Calculated properties

Li2CuBi (Cmcm)
functional: HSE06
remark: doubtful
calculated electronic band gap: 0.2 eV

silver zinc phosphate (AgZnPO₄) (#82)
functional: r2SCAN
cell volume per atom: 14 Å³/atom
lab value: AgZnPO4 (P21/c): volume = 14.08 Å³/atom (296 K, diffraction)

ordered Sr₀.₅Ca₀.₅I₂ (#10), -2% biaxial strain in the (100) plane
functional: rVV10
remark: without LO-TO splitting
ω_max(Γ): 194 cm-1

InScO₃ (#161)
functional: PBEsol
bulk modulus: 175 GPa

YSi₂NbO₈ (#119)
functional: PET-OMat-S (machine-learned potential)
minimum optical phonon frequency ω_min at the Γ point (imaginary modes negative): 124.6 cm-1
orientation-averaged phonon thermal conductivity at 300 K: 11.07 W/m-K
lattice thermal conductivity κ_⊥ (normal to c) at 300 K: 9.827 W/m-K
lattice contribution to the c-axis thermal conductivity at 300 K: 13.56 W/m-K
average lattice thermal conductivity of the isotopically pure crystal at 300 K: 11.09 W/m-K

Cu₃S₂ (#155)
functional: MACE-MPA-0 (machine-learned potential)
formation energy per atom: -0.2 eV atom⁻¹

ZrPtPd2 (Cmcm)
functional: MACE-MPA-0 (machine-learned potential)
formation energy per atom: -0.9 eV atom⁻¹

Cu5Ge (C2/m)
functional: PBEsol
Debye temperature Θ_D from the average sound velocity: 335.6 K

HgSbP (#156)
functional: optB88-vdW
cell volume per atom: 31 Å³/atom

Mg₃ZrIr₄ (#123), on the lattice of Mg3TaIr4
functional: LDA
density of states within about 0.2 eV of the Fermi energy: 0.349 states/eV per atom

MgPb₅SSe₅ (#10), +1.5% biaxial strain in the (001) plane
functional: LDA
cell volume per atom: 26 Å³/atom

Nb₅Mo₃ (#123), at 1.5 GPa
functional: PET-OMat-S (machine-learned potential)
remark: without LO-TO splitting
ω_max(Γ): 250 cm-1

CdZn₆S₇ (#160), +3.6% shear strain between [11-20] and [0001]
functional: HSE06
minimum optical phonon frequency ω_min at the Γ point (imaginary modes negative): 31.75 cm-1

BaRu₂SiP (#107)
functional: r2SCAN
density of states within about 0.2 eV of the Fermi energy: 0.409 states/eV per atom
Drude plasma energy ħω_p averaged over directions: 3.619 eV
intraband plasma frequency ω_p (E ∥ ab): 3.365 eV
Drude plasma energy ħω_p along the c axis: 4.079 eV
ρ_0λ averaged over transport directions: 19.81 10⁻¹⁶ Ω m²
(ρλ)_ab: 23.24 10⁻¹⁶ Ω m²

ScMo₅ (#123)
functional: PET-MAD-S 1.6 (machine-learned potential)
elastic stiffness c44: 82.64 GPa
Poisson's ratio (Voigt–Reuss–Hill average): 0.274
polycrystalline P-wave velocity: 5.766 km/s
transverse wave speed c_T in a polycrystalline solid: 3.217 km/s
Debye temperature Θ_D from the average sound velocity: 418.1 K

CsYCdBr₆ (#149)
functional: PBE0-1/3
elastic stiffness c33: 11.73 GPa
elastic stiffness c44: 4.38 GPa
Poisson's ratio (Voigt–Reuss–Hill average): 0.328
polycrystalline P-wave velocity: 2.225 km/s
transverse wave speed c_T in a polycrystalline solid: 1.125 km/s
Debye temperature Θ_D from the average sound velocity: 108.6 K

In₂SSeTe (#11)
functional: HSE06+D3(BJ)
remark: doubtful: it includes the strain energy of another functional's geometry
formation energy per atom: -0.5 eV atom⁻¹

niobium diphosphide (NbP₂) (#12), +3.6% uniaxial strain along [010], other dimensions held
functional: PET-OMat-S (machine-learned potential)
strain energy: 13.65 meV/atom
uniaxial stress (tension positive): 6.975 GPa

Na₂CuAsS₄ (#121)
functional: HSE06
calculated electronic band gap: 2.1 eV

LaPdAuAg (R3m)
functional: PBEsol
density of states within about 0.2 eV of the Fermi energy: 0.425 states/eV per atom
Fermi velocity averaged over the Fermi surface: 5.273 10⁵ m/s
G_Hill: 24.29 GPa
E_VRH: 66.70 GPa
elastic stiffness c11: 139.0 GPa
elastic stiffness c12: 85.58 GPa

Sc₂Au₃Ag (#99)
functional: PET-OMat-S (machine-learned potential)
minimum optical phonon frequency ω_min at the Γ point (imaginary modes negative): 64.70 cm-1

K₂TlAsCl₆ (#146), +1.6% biaxial strain in the (11-20) plane
functional: MACE-MPA-0 (machine-learned potential)
remark: without LO-TO splitting
ω_max(Γ): 251 cm-1

Mg2SiO4 (Cmc21), +2.4% biaxial strain in the (001) plane
functional: rigid-ion Morse (force field)
cell volume per atom: 9 Å³/atom
lab value: unstrained Mg2SiO4 (Pnma): volume = 10.34 Å³/atom (296 K, diffraction)

TaBTe (R-3m)
functional: rVV10
elastic stiffness c33: 81.35 GPa
elastic stiffness c44: 26.34 GPa
Poisson's ratio (Voigt–Reuss–Hill average): 0.225